Calculated properties

Within r2SCAN meta-GGA, Nb substituting for W in WMo3N4 (space group P-3m1) (1 in 4) is found to have a DOS near E_F (about ±0.4 eV) of 0.383 states/eV per atom. Within DFT (PBEsol), neutral H_i in hexagonal HfMoN2 (space group P-6m2, no. 187) (supercell of 36 atoms) is found to have a DOS near E_F (about ±0.4 eV) of 0.277 states/eV per atom. cubic Tl2AgTiF6 (space group Fm-3m, no. 225) was studied in DFT-LDA (remark: doubtful), where its DOS near E_F (about ±0.4 eV) equals 0.445 states/eV per atom. trigonal Hf2NbCN2 (space group P3m1, no. 156) was studied in r2SCAN meta-GGA, where its DOS near E_F (about ±0.4 eV) equals 0.278 states/eV per atom. Neutral Va_S (site 1 of 3) in trigonal ordered ZrS1.5Te0.5 (space group P3m1, no. 156) (supercell of 24 atoms) was studied in DFT-LDA, where its DOS near E_F (about ±0.4 eV) equals 0.469 states/eV per atom. Pb substituting for Tl in ZrAl3-type Pd3Tl (space group I4/mmm) (25% Pb) was studied in DFT (PBE), where its DOS near E_F (about ±0.4 eV) equals 0.419 states/eV per atom. Neutral Sr_i in triclinic Ba2SrSi6 (space group P-1, no. 2) (supercell of 36 atoms) was studied in DFT (PBEsol), where its DOS near E_F (about ±0.4 eV) equals 0.389 states/eV per atom. Within SCAN, Al_Si in tetragonal CoSi2 (space group I4/mmm, no. 139) (-1.2% biaxial strain in the (001) plane, 1/16 doping) is found to have a DOS near E_F (about ±0.4 eV) of 0.379 states/eV per atom. Within PBE+D3(BJ), Nb_W in trigonal WVS2Se2 (space group P3m1, no. 156) (1 in every 4 substituted) is found to have a DOS near E_F (about ±0.4 eV) of 0.419 states/eV per atom, a spin polarization P close to the Fermi level of -17.75 %, a net spin magnetic moment per cell of 3.175 μ_B and a maximum local spin moment of 0.673 μ_B. Within r2SCAN meta-GGA, neutral Va_Zr in hexagonal Zr2TaC (space group P6_3/mmc, no. 194) (supercell of 32 atoms) is found to have a DOS near E_F (about ±0.4 eV) of 0.681 states/eV per atom. hexagonal Ta5Si3 was studied in RPBE, where its DOS near E_F (about ±0.4 eV) equals 0.614 states/eV per atom. Within DFT (PBEsol), N_B (site 2 of 4) in rhombohedral ordered W0.5Mo0.5B2 (space group R3m, no. 160) (1 in every 16 substituted) is found to have a DOS near E_F (about ±0.4 eV) of 0.307 states/eV per atom. P substituting for Sn in SnGe3 (space group P3m1) (25% P) was studied in r2SCAN meta-GGA, where its DOS near E_F (about ±0.4 eV) equals 0.212 states/eV per atom. monoclinic SrHfZn4Sb4 (space group P2/m, no. 10) was studied in DFT (PBE), where its DOS near E_F (about ±0.4 eV) equals 0.370 states/eV per atom. Within WC, Mo is found to have a DOS near E_F (about ±0.4 eV) of 0.674 states/eV per atom. Cd substituting for Al in Mo2CuNiAl8 (space group P4/mmm) (1 in 16) was studied in r2SCAN+rVV10, where its DOS near E_F (about ±0.4 eV) equals 0.211 states/eV per atom. Within MS2, tetragonal Al2Rh (space group P4/mmm, no. 123) is found to have a DOS near E_F (about ±0.4 eV) of 0.379 states/eV per atom. Within r2SCAN meta-GGA, rhombohedral Pd3PtAl3Ge (space group R3, no. 146) is found to have a DOS near E_F (about ±0.4 eV) of 0.211 states/eV per atom. Within DFT (PBE), Se_P (next to 6 Mn and 3 Ni) in hexagonal MnNiP (space group P-62m, no. 189) (1 in every 9 substituted) is found to have a DOS near E_F (about ±0.4 eV) of 0.692 states/eV per atom, a spin polarization P close to the Fermi level of -35.00 %, a net spin magnetic moment per cell of 21.92 μ_B and a maximum local spin moment of 2.447 μ_B. Within r2SCAN meta-GGA, Sc5N4P (space group R-3m) is found to have a DOS near E_F (about ±0.4 eV) of 0.144 states/eV per atom. La2Al2I (space group P63/mmc) was studied in DFT (PBEsol), where its DOS near E_F (about ±0.4 eV) equals 0.495 states/eV per atom. Within DFT (PBEsol), a neutral Ge interstitial in Ba5Ge3 (space group P4/ncc) (32-atom cell) is found to have a DOS near E_F (about ±0.4 eV) of 0.646 states/eV per atom. Within DFT-LDA, CaCo2As2 (space group I4/mmm) is found to have a DOS near E_F (about ±0.4 eV) of 0.729 states/eV per atom, a spin polarization P close to the Fermi level of 2.08 % and a maximum local spin moment of 0.554 μ_B. As measured, it has an ordered moment of 0.37 μB (for Co, 10 K, saturation magnetisation). Within GFN1-xTB (tight binding), Cl_Se in hexagonal MoNbS2Se2 (space group P-6m2, no. 187) (Cl doping level: 25%) is found to have a DOS near E_F (about ±0.4 eV) of 0.759 states/eV per atom. FePtNi6 (space group Fm-3m) was studied in LDA (VWN), where its DOS near E_F (about ±0.4 eV) equals 1.211 states/eV per atom, its spin polarization P close to the Fermi level equals -52.45 % and its maximum local spin moment equals 2.935 μ_B. A neutral W-on-Nb antisite in NbW2Mo2C5 (space group P3m1) (40-atom cell) was studied in r2SCAN meta-GGA, where its DOS near E_F (about ±0.4 eV) equals 0.284 states/eV per atom. Within r2SCAN meta-GGA, Sb_S (3-fold site) in trigonal Ge3C2S2 (space group P3, no. 143) (1 in every 8 substituted) is found to have a DOS near E_F (about ±0.4 eV) of 0.104 states/eV per atom. Within DFT-LDA, orthorhombic ordered Zr0.25Ti1.75N (space group Amm2, no. 38) is found to have a DOS near E_F (about ±0.4 eV) of 0.542 states/eV per atom. Al substituting for Cu in CuS (space group P42/mmc) (1 in 16) was studied in DFT-LDA, where its DOS near E_F (about ±0.4 eV) equals 0.374 states/eV per atom. Within optB88-vdW, neutral Va_Nb in orthorhombic ordered Ta0.5Nb0.5P (space group Imm2, no. 44) (supercell of 32 atoms) is found to have a DOS near E_F (about ±0.4 eV) of 0.471 states/eV per atom. Within DFT (PBE), Re (space group P63/mmc) is found to have a DOS near E_F (about ±0.4 eV) of 0.737 states/eV per atom. hexagonal Ta2N (space group P-31m, no. 162) was studied in RPBE, where its DOS near E_F (about ±0.4 eV) equals 0.360 states/eV per atom.